DFT results

vdW-DF3-opt2 run on TaGe2 [P6222] finished: mean atomic volume = 16.1 Å^3/atom [observed: volume = 15.79 Å³/atom (diffraction)]
PBEsol+SOC run on Cl5 Fr2 Mo1 O1 [I4mm, tetragonal] finished: magnetization M = 0.11 μB/atom
PET-OMAD-S (machine-learned potential) run on TiSe2 [Fd-3m] finished: shear modulus (VRH average) = 25.39 GPa, E_VRH = 64.59 GPa, elastic stiffness c11 = 74.22 GPa, elastic stiffness c12 = 33.70 GPa, elastic stiffness c44 = 29.53 GPa, Poisson's ratio ν_H in the Hill approximation = 0.272
DFT-PBEsol run on Br2 Ca1 Cl4 Sb1 Tl1 [C2, monoclinic], -3% uniaxial strain along [001] finished: mean atomic volume = 32.5 Å^3/atom
DFT-HSE06 run on Cd2 N4 P1 Tl1 [Pmn2_1, orthorhombic] finished: calculated minimum direct energy gap = 0.881 eV, hole conductivity effective mass (directional harmonic mean) = 1.009 m_0
PET-OMat-S (machine-learned potential) run on HfTiGe4 (hafnium titanium germanide) [Amm2, orthorhombic], -1.2% biaxial strain in the (001) plane (remark: without LO-TO splitting) finished: highest-frequency Γ mode without LO–TO splitting = 255 1/cm
DFT-HSE06 run on Sc4TiO8 (scandium titanium oxide) [C2/m, monoclinic], -0.75% biaxial strain in the (010) plane finished: calculated electronic band gap = 4.51 eV
DFT-r2SCAN run on Fr2CaZnI6 [P-3m1] (remark: doubtful) finished: average electron effective mass = 0.56 m_0